- triclinic Ag<sub>4</sub>Fe<sub>3</sub>O<sub>8</sub>V in P1, No. 1: PBE+U maximum site-projected spin moment 4.300 μB
- Mo4SSeTe6 in No. 156, +2% (10-10) biaxial strain: rev-vdW-DF2 V/N 24 Å³ per atom
- Li2Ag4O3 in P-3m1, at 8 GPa: SevenNet-0 (machine-learned potential) V/N 12 Å³ per atom
- Hf4In2CN in P-3m1: PBE (remark: doubtful: it includes the strain energy of another functional's geometry) enthalpy of formation -0.9 eV per atom
- hexagonal AlBe<sub>2</sub>Hf<sub>2</sub>Sb in P-6m2, No. 187, +1.6% biaxial strain in (0001), no Poisson relaxation: LDA density of states within about 0.2 eV of the Fermi energy 0.185 states/eV per atom, strain energy per atom 7.590 meV/atom, half-trace of the in-plane stress tensor (compression negative) 4.820 GPa
- monoclinic FeMn<sub>6</sub>O<sub>8</sub> in C2/m, No. 12: PBE+U unit-cell parameter a 9.568 Å, lattice constant b 9.423 Å, c lattice constant 6.790 Å, lattice parameter β (conventional cell) 134.4 deg
- tetragonal AlTa in P4/mmm, No. 123, +2% axial strain in the [001] direction: rSCAN strain energy per atom 3.817 meV/atom, longitudinal stress in uniaxial tension (+) or compression (−) 3.865 GPa
- Al5PAs4 in R3m, on the lattice of Ga5PAs4: HSE06 calculated E<sub>g</sub> 2.1 eV
- trigonal Ag<sub>3</sub>Cu<sub>11</sub>Ni<sub>2</sub> in P3m1, No. 156: vdW-DF density of states within about 0.4 eV of the Fermi energy 0.426 states/eV per atom
- orthorhombic Be<sub>2</sub>N<sub>4</sub>SiSn in Ama2, No. 40: r2SCAN (remark: doubtful: it includes the strain energy of another functional's geometry) configurational energy (I-4 ordering taken as zero) 80.17 meV/atom
- cubic C<sub>3</sub>NTi<sub>4</sub> in Pm-3m, No. 221: PBE+D2 density of states within about 0.2 eV of the Fermi energy 0.224 states/eV per atom
- orthorhombic HgSe<sub>2</sub>Te<sub>2</sub>Zn<sub>3</sub> in Pmm2, No. 25, under biaxial strain of -0.5% in the (001) plane: PBEsol V/N 26 Å³ per atom
- NbWCo4 in F-43m: PBEsol V/N 12 Å³ per atom
- kesterite Cu<sub>2</sub>MgS<sub>4</sub>Sn, +1.5% axial strain in the [001] direction: HSEsol calculated E<sub>g</sub> 1.4 eV [lab value: Cu2MgS4Sn (I-4): band gap = 1.55 eV (film, optical absorption)]
- orthorhombic Ni<sub>2</sub>Pd in Immm, No. 71: PET-OMat-S (machine-learned potential) V/N 12 Å³ per atom
- B2 AgGd in Pm-3m: r2SCAN Fermi-surface average of v<sub>F</sub> 4.294 10⁵ m/s, maximum site-projected spin moment 6.959 μB